Computed values

We ran DFT-r2SCAN on Ag₈GeS₆ (#31) and found that its volume is 20.2 Å³ per atom. As measured, Ag8GeS6 (Pna21) has a volume of 19.99 Å³/atom (diffraction).